Simulation summary

With DFT-r2SCAN, we obtain for CoNi3B2 (space group Fmm2, No. 42) a total magnetic moment per atom of 0.3 μB/atom.

With DFT-PBE, we obtain for CdZnTe2 (space group P-4m2) a unit-cell parameter a of 4.511 Å, a cell parameter along the c axis of 6.440 Å, a mass per unit volume of 5.487 g/cm³, a mean nearest-neighbour distance of 2.736 Å, a minimum first-shell distance around Zn of 2.699 Å and a longest center-to-vertex distance in the Zn coordination polyhedron of 2.699 Å.

With DFT-r2SCAN, we obtain for YTaFe4 (space group P-6m2, No. 187) (spins ferromagnetic) a total magnetic moment per atom of 1.3 μB/atom.

Calculations on ordered Si0.5Ge0.5 (space group Cm, No. 8) with HSE06@PBE yield a theoretical minimum direct energy gap of 1.447 eV.

Calculations on Zn2PCl (space group P3m1, No. 156) (+3% biaxial strain in the (0001) plane, other dimensions held) with PBEsol+D3(BJ) yield an E_strained − E_unstrained of 19.20 meV per atom and a direction-averaged in-plane stress σip (positive for tension) of 4.616 GPa.

Calculations on NbZr3Si4 (space group Pmmm, No. 47) with DFT-PBEsol yield a mean atomic volume of 17 Å3/atom.

With PET-MAD-S 1.6 (machine-learned potential), we obtain for Ga2AlP3 (space group I-4m2, No. 119) (+2% biaxial strain in the (110) plane) a mean atomic volume of 21 Å3/atom.

With DFT-PBEsol, we obtain for ilmenite-type MnSnO3 (remark: doubtful: it includes the strain energy of another functional's geometry) a ΔEf of -1.6 eV atom⁻¹.

Calculations on InAl3P2As2 (space group Pmm2, No. 25) with MACE-MPA-0 (machine-learned potential) yield a mean atomic volume of 23 Å3/atom.

With DFT-PBEsol, we obtain for PbZnTe2 (space group R-3m, No. 166) a DOS within ~0.2 eV of EF of 0.164 states/eV per atom, an average band velocity magnitude at EF of 5.901 10⁵ m/s, a Hill-averaged shear modulus GH of 22.49 GPa, a Hill Young's modulus EH of 59.05 GPa, a single-crystal elastic constant C11 of 76.26 GPa and a single-crystal elastic constant C12 of 38.07 GPa.

With DFT-r2SCAN, we obtain for TlCaCl3 (space group Pm-3m) a theoretical band gap of 4.4 eV.

With GW (G0W0 from PBE), we obtain for CaMg2AsBi (space group P3m1) a theoretical band gap of 1.1 eV.

Calculations on HgS (space group P63mc) (+2.25% shear strain between [11-20] and [1-100]) with PET-OMat-S (machine-learned potential) yield an E_strained − E_unstrained of 0.633 meV per atom and a τ_shear of 0.346 GPa.

Calculations on Al2O2Te (space group I4/mmm, No. 139) with revTPSS yield a DOS within ~0.2 eV of EF of 0.289 states/eV per atom.

With DFT-PBE, we obtain for La2MnCoSi2 (space group P-4m2, No. 115) (+1% biaxial strain in the (001) plane) a mean atomic volume of 20 Å3/atom.

Calculations on AgAlTe2 (space group R-3m, No. 166) with DFT-PBEsol yield a DOS within ~0.2 eV of EF of 0.366 states/eV per atom and an average band velocity magnitude at EF of 5.246 10⁵ m/s.

With optB88-vdW, we obtain for SiO2 (space group Pccn, No. 56) (+3% biaxial strain in the (100) plane) a theoretical minimum direct energy gap of 5.219 eV. Experimentally, unstrained SiO2 (P42/mnm) has an optical gap of 8.75 eV (single crystal, 290 K, optical absorption threshold).

With DFT-PBE, we obtain for Au2Ni3In2 (space group Cm, No. 8) a ΔEf of 0.0 eV atom⁻¹.

With PET-OMat-S (machine-learned potential), we obtain for CdMnSe2 (space group Pm) (+2% biaxial strain in the (100) plane) a mean atomic volume of 28 Å3/atom.

Calculations on In3GaSe3S (space group P3m1, No. 156) (-1.5% biaxial strain in the (0001) plane) with PET-OMat-S+D3(BJ) (machine-learned potential) yield a mean atomic volume of 27 Å3/atom.

Calculations on ScSnGeSbSe5 (space group P3m1, No. 156) (-1% biaxial strain in the (0001) plane) with rVV10 yield a lattice strain Δd/d0 of the (0001) planes of 0.837 %.

With DFT-PBEsol, we obtain for T2-MgAl2C2 (+1.2% biaxial strain in the (0001) plane) an electron effective mass m* of 0.36 m₀.

With HSE06@PBE, we obtain for MgCdZnS3 (space group P3m1, No. 156) a theoretical band gap of 2.6 eV.

With LDA+U, we obtain for SnSi3O8 (space group C2) an electron effective mass m* of 0.64 m₀.